Computed values

DFT-HSE06 predicts that Sr2TiMoO6 in I4/m (+2% biaxial strain in the (110) plane) has a computed Eg of 0.00 eV.

PBE0 gives BaSb2O6 in #162 ((0001) biaxial strain, ε = +2.4%) a computed Eg of 4.68 eV.

LAK gives WMoO6 in #63 ((001) biaxial strain, ε = -1.5%) a computed Eg of 0.78 eV.

PBE0@PBE predicts that GeSi3O8 in #65 (biaxially strained by +2.4% in the (001) plane, cell otherwise fixed) has a computed Eg of 6.15 eV.

rev-vdW-DF2 gives Nb2WMoS8 in #187 (+1% [11-20] uniaxial strain) a computed Eg of 0.00 eV.

GW (G0W0 from PBE) gives InTaN2F2 in #115 a computed Eg of 1.99 eV.

WC predicts that Au2PbPSb in #38 ((001) biaxial strain, ε = +4.5%) has a computed Eg of 0.00 eV.

HSE03 predicts that LiBaLaTeO6 in F-43m has a computed Eg of 4.66 eV.

DFT-r2SCAN gives Sn4ZnSe5 in #139 (remark: doubtful: the gap is so narrow that the bands may be crossed or inverted) a computed Eg of 0.11 eV.

LAK gives B2 RuAl in #221 (P = 12 GPa) a computed Eg of 0.00 eV. Measurements on RuAl (Pm-3m) at ambient pressure find a band gap of 0 eV (metallic, no gap).

DFT-PBE gives an isolated sheet of PbSnS2 a computed Eg of 1.45 eV.

HSE06@PBE predicts that MgZnSn2O6 in #146 ((0001) biaxial strain, ε = -1.2%) has a computed Eg of 3.89 eV.